Calculations on NbZrCN [P4/mmm] with AM05 yield a computed bandgap energy of 0.00 eV.
With CHGNet 0.3.0 (machine-learned potential), we obtain for BaCu$_2$O$_2$ [I4$_1$/amd] (-4.5% biaxial strain in the (100) plane) an average volume per atom of 16.2 A^3/atom. As measured, unstrained BaCu2O2 (I41/amd) has a volume of 16.48 Å³/atom (diffraction).